Calculated properties

[r2SCAN] Co2Sn3 (C2/c): largest local moment = 0.64 Bohr magnetons, magnetisation μ0M = 0.00 T, absolute DOS spin polarization at EF = 0.00 %, energy change from FM to the most stable non-FM ordering = -9 meV per magnetic atom
[r²SCAN+U] ZnCoFe4O8 (F-43m): largest local moment = 4.01 Bohr magnetons, magnetisation μ0M = 1.31 T, energy change from FM to the most stable non-FM ordering = -57 meV per magnetic atom [measured: Co0.5Zn0.5Fe2O4 (alloy, Fd-3m): saturation moment per atom 0.8286 μB (nanostructure, 4 K, VSM to 10 T)]
[r2SCAN] Na7Sr8Mn8FeH48 (P1) (remark: the magnetic order is undecided): largest local moment = 2.86 Bohr magnetons, magnetisation μ0M = 0.22 T, energy change from FM to the most stable non-FM ordering = 0.0 meV per magnetic atom
[r²SCAN+rVV10] chromium oxybromide (CrOBr) (Pmmn) (remark: the magnetic order is undecided): largest local moment = 2.44 Bohr magnetons, magnetisation μ0M = 0.67 T, energy change from FM to the most stable non-FM ordering = 0.0 meV per magnetic atom
[r²SCAN+rVV10] TiNbSe5 (P-1): largest local moment = 0.40 Bohr magnetons, magnetisation μ0M = 0.00 T, absolute DOS spin polarization at EF = 0.00 %, energy change from FM to the most stable non-FM ordering = -12 meV per magnetic atom
[r²SCAN+U] MgMn2O4 (I41/amd): largest local moment = 3.33 Bohr magnetons, magnetisation μ0M = 0.00 T, energy change from FM to the most stable non-FM ordering = -46 meV per magnetic atom [measured: MgMn2O4 (phase not stated): saturation moment per atom 0.029 μB (4.2 K, approximate)]
[HSE06] NiIn2O4 (Imma): largest local moment = 1.72 Bohr magnetons, magnetisation μ0M = 0.00 T, energy change from FM to the most stable non-FM ordering = -4 meV per magnetic atom
[r²SCAN0] Ba8Zr7VO24 (I4/mmm) (remark: the magnetic order is undecided): largest local moment = 0.83 Bohr magnetons, magnetisation μ0M = 0.00 T, energy change from FM to the most stable non-FM ordering = 0.0 meV per magnetic atom
[r2SCAN] Fe5GaGe2 (I4/mmm): largest local moment = 2.80 Bohr magnetons, magnetisation μ0M = 1.52 T, absolute DOS spin polarization at EF = 40 %, energy change from FM to the most stable non-FM ordering = 64 meV per magnetic atom
[r²SCAN+U] La16MgNi7Ir8O48 (P-1) (remark: the magnetic order is undecided): largest local moment = 1.68 Bohr magnetons, magnetisation μ0M = 0.05 T, energy change from FM to the most stable non-FM ordering = -4 meV per magnetic atom
[r²SCAN+U+rVV10] MoBr2Cl (Pmmn): largest local moment = 2.12 Bohr magnetons, magnetisation μ0M = 0.00 T, energy change from FM to the most stable non-FM ordering = -133 meV per magnetic atom
[r2SCAN] Am2CoAl4Ge2 (I4/mmm): largest local moment = 6.34 Bohr magnetons, magnetisation μ0M = 0.00 T, absolute DOS spin polarization at EF = 0.00 %, energy change from FM to the most stable non-FM ordering = -24 meV per magnetic atom
[HSE06] nickel stannate (NiSnO3) (R-3): largest local moment = 1.72 Bohr magnetons, magnetisation μ0M = 0.00 T, energy change from FM to the most stable non-FM ordering = -2 meV per magnetic atom
[r²SCAN+rVV10] CeAgAs2 (P4/nmm) (remark: the magnetic order is undecided): largest local moment = 0.76 Bohr magnetons, magnetisation μ0M = 0.10 T, absolute DOS spin polarization at EF = 87 % [measured: CeAgAs2 (orthorhombic HfCuSi2 derivative, Pbcm): ordered moment 1 μB (powder, for Ce, neutron diffraction); CeAgAs2 (orthorhombic ordered variant of HfCuSi2 type, Pbcm): saturation moment per atom 0.3 μB (single crystal, in a saturating field, 2 K, isothermal magnetisation)]
[r²SCAN+rVV10] CrMo7S16 (P-6m2): largest local moment = 0.79 Bohr magnetons, magnetisation μ0M = 0.00 T, energy change from FM to the most stable non-FM ordering = -6 meV per magnetic atom
[r²SCAN+rVV10] BiMgCrO5 (P21/c): largest local moment = 0.77 Bohr magnetons, magnetisation μ0M = 0.11 T, energy change from FM to the most stable non-FM ordering = 4 meV per magnetic atom